Calculated properties

orthorhombic germanium(II) sulfide in Pnma, no. 62 by r2SCAN+D4 with independent particles and HSE06's gap → polarization anisotropy of the absorption onset 0.61 eV, photovoltaic efficiency limit for an absorber thickness of 500 nm 14.9 %, ion-clamped dielectric constant within the independent-particle approximation (IPA) 10.01, linear absorption coefficient at a wavelength of 589 nm 0.42 per μm [experimental value: electronic permittivity 14.8 (along c)]
HgIn2Se2 in P-3m1 by r2SCAN with independent particles and HSE06's gap → polarization anisotropy of the absorption onset 1.08 eV, ion-clamped dielectric constant within the independent-particle approximation (IPA) 8.24, photovoltaic efficiency limit for an absorber thickness of 500 nm 28.6 %, linear absorption coefficient at a wavelength of 589 nm 3.43 per μm
LaMgZnNbN4 in Cc, no. 9 by r2SCAN with independent particles and HSE06's gap → polarization anisotropy of the absorption onset 0.11 eV, ion-clamped dielectric constant within the independent-particle approximation (IPA) 6.33, photovoltaic efficiency limit for an absorber thickness of 500 nm 2.1 %, linear absorption coefficient at a wavelength of 589 nm 0.00 per μm
KNaAuSb in Pmmn, no. 59 by r2SCAN+rVV10 with independent particles and HSE06's gap → polarization anisotropy of the absorption onset 0.34 eV, ion-clamped dielectric constant within the independent-particle approximation (IPA) 9.86, photovoltaic efficiency limit for an absorber thickness of 30 nm 14.0 %, linear absorption coefficient at a wavelength of 589 nm 23.15 per μm
ruthenium triiodide in Pmmn, no. 59 by r2SCAN+rVV10 with independent particles and HSE06's gap → polarization anisotropy of the absorption onset 0.12 eV, ion-clamped dielectric constant within the independent-particle approximation (IPA) 8.52, photovoltaic efficiency limit for an absorber thickness of 30 nm 11.6 %, linear absorption coefficient at a wavelength of 589 nm 8.63 per μm
Pt5Hf4SnS20 in C2/m, gap: G0W0, wavelength: 1310, thickness: 500 by r2SCAN+rVV10 with independent particles and G0W0's gap → polarization anisotropy of the absorption onset 0.09 eV, linear absorption coefficient at a wavelength of 1310 nm 0.00 per μm, photovoltaic efficiency limit for an absorber thickness of 500 nm 14.6 %, ion-clamped dielectric constant within the independent-particle approximation (IPA) 8.98
ferrous molybdate in P-1, no. 2, gap: own, wavelength: 633, thickness: 200 by r2SCAN+U with independent particles and r2SCAN+U's gap → polarization anisotropy of the absorption onset 0.26 eV, linear absorption coefficient at a wavelength of 633 nm 6.84 per μm, photovoltaic efficiency limit for an absorber thickness of 200 nm 24.1 %, ion-clamped dielectric constant within the independent-particle approximation (IPA) 6.81
BaSrZr2SeS5 in P21/m, no. 11, gap: own, wavelength: 1550, thickness: 500 by r2SCAN with independent particles and r2SCANh's gap → polarization anisotropy of the absorption onset 0.40 eV, linear absorption coefficient at a wavelength of 1550 nm 0.00 per μm, photovoltaic efficiency limit for an absorber thickness of 500 nm 12.1 %, ion-clamped dielectric constant within the independent-particle approximation (IPA) 6.89
Hg2AsO3 in P-31m, no. 162 by r2SCAN with independent particles and HSE06's gap → polarization anisotropy of the absorption onset 1.07 eV, ion-clamped dielectric constant within the independent-particle approximation (IPA) 5.17, photovoltaic efficiency limit for an absorber thickness of 500 nm 17.4 %
(B3P4H16)(BF4) in Cm, no. 8, gap: HSE06, wavelength: 589, thickness: 500 by r2SCAN+rVV10 with independent particles and HSE06's gap → polarization anisotropy of the absorption onset 0.14 eV, linear absorption coefficient at a wavelength of 589 nm 0.00 per μm, photovoltaic efficiency limit for an absorber thickness of 500 nm 0.0 %, ion-clamped dielectric constant within the independent-particle approximation (IPA) 2.78, reciprocal dispersive power 41.5
TiV2O6 in Cm, no. 8 by r2SCAN+U with independent particles and r2SCAN+U's gap → polarization anisotropy of the absorption onset 0.04 eV, ion-clamped dielectric constant within the independent-particle approximation (IPA) 6.62, linear absorption coefficient at a wavelength of 589 nm 3.29 per μm, photovoltaic efficiency limit for an absorber thickness of 30 nm 5.1 %
sodium pentazolate in C2/c, no. 15, gap: HSE06, wavelength: 589, thickness: 500 by r2SCAN+rVV10 with independent particles and HSE06's gap → polarization anisotropy of the absorption onset 0.23 eV, linear absorption coefficient at a wavelength of 589 nm 0.00 per μm, photovoltaic efficiency limit for an absorber thickness of 500 nm 0.0 %, ion-clamped dielectric constant within the independent-particle approximation (IPA) 2.40, reciprocal dispersive power 50.1
AcZrNbO6 in P-31c, no. 163, gap: HSE06, wavelength: 589, thickness: 500 by r2SCAN with independent particles and HSE06's gap → polarization anisotropy of the absorption onset 0.14 eV, linear absorption coefficient at a wavelength of 589 nm 0.00 per μm, photovoltaic efficiency limit for an absorber thickness of 500 nm 0.0 %, ion-clamped dielectric constant within the independent-particle approximation (IPA) 4.02, reciprocal dispersive power 35.5
RbKTe2 in Pbam by r2SCAN+rVV10 with independent particles and HSE06's gap → polarization anisotropy of the absorption onset 1.42 eV, ion-clamped dielectric constant within the independent-particle approximation (IPA) 5.64, photovoltaic efficiency limit for an absorber thickness of 500 nm 17.3 %, linear absorption coefficient at a wavelength of 589 nm 9.68 per μm
Ca3HgTi4O12 in P21/m, no. 11, gap: own, wavelength: 589, thickness: 500 by r2SCAN with independent particles and r2SCANh's gap → polarization anisotropy of the absorption onset 0.05 eV, linear absorption coefficient at a wavelength of 589 nm 0.00 per μm, photovoltaic efficiency limit for an absorber thickness of 500 nm 0.5 %, ion-clamped dielectric constant within the independent-particle approximation (IPA) 5.43, reciprocal dispersive power 15.9
K5V10O27F in Pm, no. 6, gap: HSE06, wavelength: 589, thickness: 500 by r2SCAN with independent particles and HSE06's gap → polarization anisotropy of the absorption onset 0.59 eV, linear absorption coefficient at a wavelength of 589 nm 0.00 per μm, photovoltaic efficiency limit for an absorber thickness of 500 nm 1.3 %, ion-clamped dielectric constant within the independent-particle approximation (IPA) 4.02, reciprocal dispersive power 13.1
Ca2AgO3 in Aem2, no. 39 by r2SCAN with independent particles and HSE06's gap → polarization anisotropy of the absorption onset 0.08 eV, ion-clamped dielectric constant within the independent-particle approximation (IPA) 9.05, photovoltaic efficiency limit for an absorber thickness of 30 nm 22.1 %, linear absorption coefficient at a wavelength of 589 nm 10.16 per μm
Ta2V4O9 in P-3c1, no. 165 by r2SCAN+U with independent particles and r2SCAN+U's gap → polarization anisotropy of the absorption onset 0.05 eV, ion-clamped dielectric constant within the independent-particle approximation (IPA) 6.57, linear absorption coefficient at a wavelength of 589 nm 22.21 per μm, photovoltaic efficiency limit for an absorber thickness of 50 nm 21.4 %
Bi8SiF6 in C2/c, gap: HSE06, wavelength: 193, thickness: 500 by r2SCAN with independent particles and HSE06's gap → polarization anisotropy of the absorption onset 0.11 eV, linear absorption coefficient at a wavelength of 193 nm 110.74 per μm, photovoltaic efficiency limit for an absorber thickness of 500 nm 13.5 %, ion-clamped dielectric constant within the independent-particle approximation (IPA) 13.08
LaBiTc2O10 in Pc, no. 7, gap: HSE06, wavelength: 589, thickness: 500 by r2SCAN with independent particles and HSE06's gap → polarization anisotropy of the absorption onset 0.28 eV, linear absorption coefficient at a wavelength of 589 nm 0.00 per μm, photovoltaic efficiency limit for an absorber thickness of 500 nm 2.2 %, ion-clamped dielectric constant within the independent-particle approximation (IPA) 4.65, reciprocal dispersive power 15.0
Zn7Al2(Br2)2(OH)14Cl2F4 in P-1, no. 2 by r2SCAN+rVV10 with independent particles and HSE06's gap → polarization anisotropy of the absorption onset 3.34 eV, ion-clamped dielectric constant within the independent-particle approximation (IPA) 3.43, photovoltaic efficiency limit for an absorber thickness of 500 nm 4.1 %
ZnBe4(CN2)5 in I-4, no. 82, gap: HSE06, wavelength: 355, thickness: 500 by r2SCAN with independent particles and HSE06's gap → polarization anisotropy of the absorption onset 0.23 eV, linear absorption coefficient at a wavelength of 355 nm 0.00 per μm, photovoltaic efficiency limit for an absorber thickness of 500 nm 0.0 %, ion-clamped dielectric constant within the independent-particle approximation (IPA) 3.69, reciprocal dispersive power 36.7
CaIn2O4 in Fd-3m, gap: HSE06, wavelength: 589, thickness: 500 by r2SCAN with independent particles and HSE06's gap → polarization anisotropy of the absorption onset 0.00 eV, linear absorption coefficient at a wavelength of 589 nm 0.00 per μm, photovoltaic efficiency limit for an absorber thickness of 500 nm 0.0 %, ion-clamped dielectric constant within the independent-particle approximation (IPA) 3.53, reciprocal dispersive power 32.3
SiAs5 in P2/m, gap: HSE06, wavelength: 589, thickness: 500 by r2SCAN with independent particles and HSE06's gap → polarization anisotropy of the absorption onset 1.08 eV, linear absorption coefficient at a wavelength of 589 nm 7.29 per μm, photovoltaic efficiency limit for an absorber thickness of 500 nm 22.3 %, ion-clamped dielectric constant within the independent-particle approximation (IPA) 11.34